HLE16 gives Cs2BaCl4 (I4/mmm, tetragonal) a computed minimum vertical band gap of 6.485 eV. MACE-MPA-0 (machine-learned potential) gives SnSe2O6 (P21/c, monoclinic) an average volume per atom of 16 Å³/atom. DFT-r2SCAN gives Sr3Ga2S6 (I4/mmm) a theoretical density of 3.753 g cm⁻³, a nearest-neighbor distance averaged over all atoms of 2.516 Å, a unit cell dimension a of 4.673 Å, a cell length c of 24.10 Å and an average distance from the S site to the atoms in its nearest-neighbour shell of 2.390 Å. HSE06+D3 predicts that GaSCl (P21/m, monoclinic) (remark: without LO-TO splitting) has a highest phonon wavenumber at q = 0 (without LO–TO splitting) of 441 cm⁻¹. DFT-PBEsol predicts that Rh5Pt (Cmmm, orthorhombic) has a bulk modulus B of 295 GPa. DFT-PBEsol gives La6IrO12 (R-3, rhombohedral) a largest local magnetic moment (spin contribution) of 1.131 μ_B. DFT-PBEsol predicts that rhombohedral perovskite KNbO3 (+3% strain applied along the [11-20] axis) has a lowest Γ-point phonon frequency excluding acoustic modes (imaginary reported as negative) of 127.3 cm⁻¹, a direction-averaged lattice contribution to the thermal conductivity at 300 K of 7.859 W/m·K and a κ_l,avg (300 K, no isotope scattering) of 7.897 W/m·K. Experiment gives unstrained KNbO3 (orthorhombic, Amm2) a thermal conductivity of 4 W/(m K). TASK gives CsAuBr6 (R-3, rhombohedral) a harmonic average of the effective mass of holes over crystal directions of 3.375 mₑ. r2SCAN+D3(BJ) gives CaAgTeI (R-3m) an electron effective mass m* of 0.32 mₑ. mBJ gives Ba3In2O6 (I4/mmm) a computed E_g of 2.6 eV. Measurements on it find a band gap of 2.8 eV (tetragonal, powder). DFT-r2SCAN predicts that ordered LiZnP0.5Sb0.5 (R3m, rhombohedral) has an E_form of -0.5 eV per atom. rVV10 predicts that CrSi2 (P4/mmm, tetragonal) (remark: not the ground state) has a v_L (polycrystal) of 7.535 km s⁻¹, a shear sound speed (polycrystalline) of 4.315 km s⁻¹ and a Debye temperature derived from elastic moduli of 593.9 K. Experimentally, CrSi2 (P6222) has a Debye temperature of 793 K (single crystal, from elastic constants, from the single-crystal elastic constants of Nakamura). rVV10 gives HfWS2Se2 (C2/m) a computed E_g of 0.0 eV. r2SCAN+SOC predicts that BaCdAl (I4/mmm) has a density of states N(E) averaged over approximately E_F ± 0.2 eV of 0.611 states/eV per atom. B3PW91 predicts that ordered Sn0.125Si0.875 (Cm, monoclinic) ((001)-plane biaxial strain: +1.6%) has a computed E_g of 1.2 eV. DFT (LDA) predicts that wurtzite BAs has a computed E_g of 1.0 eV. When BAs (F-43m) is measured, the band gap is 1.8 eV (approximate value). DFT (LDA) gives PbS2 (P63mc, hexagonal) a density of states N(E) averaged over approximately E_F ± 0.2 eV of 0.172 states/eV per atom. DFT-r2SCAN gives Hf2MnPd (Fm-3m, cubic) a density of states N(E) averaged over approximately E_F ± 0.2 eV of 0.861 states/eV per atom, a Fermi-surface average of v_F of 3.515 10⁵ m/s, a modulus of rigidity (Hill average) of 59.12 GPa, an aggregate Young's modulus Y (VRH) of 158.9 GPa, an elastic stiffness coefficient c11 of 248.6 GPa and an elastic stiffness coefficient c12 of 130.6 GPa. DFT-HSE06 predicts that BaZrPt (P4/nmm) has a density of states N(E) averaged over approximately E_F ± 0.2 eV of 0.813 states/eV per atom, a modulus of rigidity (Hill average) of 21.23 GPa, an aggregate Young's modulus Y (VRH) of 55.55 GPa, an elastic stiffness coefficient c11 of 107.2 GPa, an elastic stiffness coefficient c12 of 41.85 GPa and an elastic stiffness coefficient c13 of 29.65 GPa. PET-OMat-S (machine-learned potential) predicts that LaYRuPd (F-43m) has a modulus of rigidity (Hill average) of 19.09 GPa, an aggregate Young's modulus Y (VRH) of 53.35 GPa, an elastic stiffness coefficient c11 of 119.0 GPa, an elastic stiffness coefficient c12 of 69.90 GPa, an elastic stiffness coefficient c44 of 16.13 GPa and an isotropic Poisson ratio (VRH) of 0.397. DFT-PBEsol gives NaLiZnGeSe4 (Pc, monoclinic) an E_form of -0.7 eV per atom. OFR2 gives Pd3Mg2In (P-3m1, trigonal) an average volume per atom of 16 Å³/atom. PET-OMat-S (machine-learned potential) gives VIrPb (F-43m, cubic) an average volume per atom of 20 Å³/atom. DFT-PBEsol predicts that β-Be3N2 ((0001)-plane biaxial strain: -1.2%) has a computed E_g of 3.2 eV. Measurements on Be3N2 (Ia-3) find a band gap of 3.8 eV (film, ellipsometry).